Calculations on trigonal Cd3ZnMg2SSe5 in P3m1, no. 156 with PBE yield a calculated Eg (direct) of 0.907 eV. Experimentally, Zn2MgO3 (alloy, P63mc) has a band gap of 3.99 eV (film, optical transmission). Calculations on trigonal Zn2MgO3 in P3m1, no. 156 (-1% axial strain in the [1-100] direction) with PBEsol yield a calculated Eg (direct) of 1.184 eV.